SrZrRh2 in P4/mmm | DFT-HSE06 | elastic constant C13 53.22 GPa | elastic constant C33 170.1 GPa | elastic constant C44 29.79 GPa | Poisson's ratio (Hill average) 0.315 | longitudinal speed of sound in a polycrystal 4.399 km/s | transverse speed of sound in a polycrystal 2.285 km/s
La2ZnIn in Pmm2 | DFT-HSE06 | volume 29 Å³ per atom
MgO in P3m1, +2.4% shear strain between [1-100] and [11-20] | r2SCAN+D4 | mean electronic relative permittivity 2.832 | long-wavelength refractive index (mean over directions) 1.683; vs experiment: unstrained MgO (Fm-3m): refractive index 1.73 (at 589 nm); unstrained MgO (rocksalt, Fm-3m): electronic permittivity 2.95 (single crystal, 295 K, infrared reflectance)
Nb-Mo-Pd compound NbMoPd in #129, -1% biaxial strain in the (001) plane | CHGNet 0.3.0 (machine-learned potential) | volume 16 Å³ per atom
hafnium tin oxide HfSnO$_4$ in #12 | BEEF-vdW | volume 15 Å³ per atom
SnCd$_3$STe$_3$ in #6, on the lattice of SnGe3STe3 | DFT-PBEsol (remark: without LO-TO splitting) | highest zone-center phonon 194 cm⁻¹
Ba-Eu-Ca-Mg compound Ba$_2$EuCaMg$_2$ in #139 | DFT-r2SCAN (remark: not the ground state) | density of states within about 0.4 eV of the Fermi level 1.499 states/eV per atom | spin polarisation near the Fermi level 33.98 % | largest spin moment on one atom 7.138 μB
lithium gold selenide Li$_3$AuSe$_2$ in #167 | MS-B86bl | formation energy -0.9 eV per atom
InCuSnS3 in P21/m | DFT-HSE06 | formation energy -0.4 eV per atom
LiMgGaO3 in Imm2 | DFT-HSE06 | volume 9 Å³ per atom
hafnium copper arsenide Hf$_2$CuAs$_4$ in #115 | LDA (VWN) | calculated band gap 0.0 eV
In$_2$Se$_2$S in #8 | MACE-MPA-0+D3(BJ) (machine-learned potential) | bulk modulus 32 GPa
copper zinc bromide Cu$_2$ZnBr$_4$ in #111, at 1.5 GPa | DFT-HSE06 (remark: without LO-TO splitting) | highest zone-center phonon 213 cm⁻¹
Y$_4$C$_2$SSe in #187 | DFT-PBEsol | volume 19 Å³ per atom
strontium nitride SrN$_6$ in #70 | RS-DDH | calculated band gap 6.6 eV
SbTaO$_4$ in #88 | DFT-r2SCAN | hole mass (harmonic mean over directions) 1.039 m_e